{"formula": "Cd3Zr2", "sg": "P4/nmm", "xc": "r2SCAN", "formation energy [eV per atom]": -0.14}
{"formula": "Y2O2Se", "sg": "P-3m1", "case": "-3% uniaxial strain along [11-20], other dimensions held", "xc": "PET-OMAD-S (machine-learned potential)", "energy relative to the unstrained cell [meV/atom]": 9.576, "uniaxial stress, positive in tension [GPa]": -6.246}
{"formula": "GaNa2F5", "sg": "P4/mmm", "xc": "r2SCAN", "remark": "doubtful", "hole mass (harmonic mean over directions) [m_e]": 3.084}
{"formula": "GaZn2Pt", "sg": "P4/mmm", "xc": "PBEsol", "elastic constant C33 [GPa]": 295.8, "elastic constant C44 [GPa]": 73.36, "Drude plasma energy (mean over directions) [eV]": 6.695, "Drude plasma energy (in the basal plane) [eV]": 6.571, "Drude plasma energy (along c) [eV]": 6.936, "resistivity times mean free path, ρλ (mean over directions) [10⁻¹⁶ Ω m²]": 11.22}
{"formula": "cubic SnNb3", "xc": "PET-OMAD-S (machine-learned potential)", "formation energy [eV per atom]": -0.22, "measured": "NbSn0.3333 (alloy, Pm-3n): formation enthalpy -21.59 kJ/mol (298 K, Knudsen effusion mass spectrometry at high temperature)"}
{"formula": "MnPdLaGe2", "sg": "I-4m2", "case": "pressurized to 20 GPa", "xc": "HSE06", "theoretical band gap [eV]": 0.00}
{"formula": "SnAg2BaS4", "sg": "I222", "case": "uniaxially strained by -3.6% along [010], zero transverse strain", "xc": "B1WC", "theoretical band gap [eV]": 1.30, "measured": "unstrained SnAg2BaS4 (I222): band gap 1.77 eV (powder, UV-Vis-NIR diffuse reflectance)"}
{"formula": "VC", "sg": "Cmcm", "xc": "PET-OMAD-S (machine-learned potential)", "volume [Å³ per atom]": 8.2, "measured": "VC (Fm-3m): volume 9.14 Å³/atom (diffraction)"}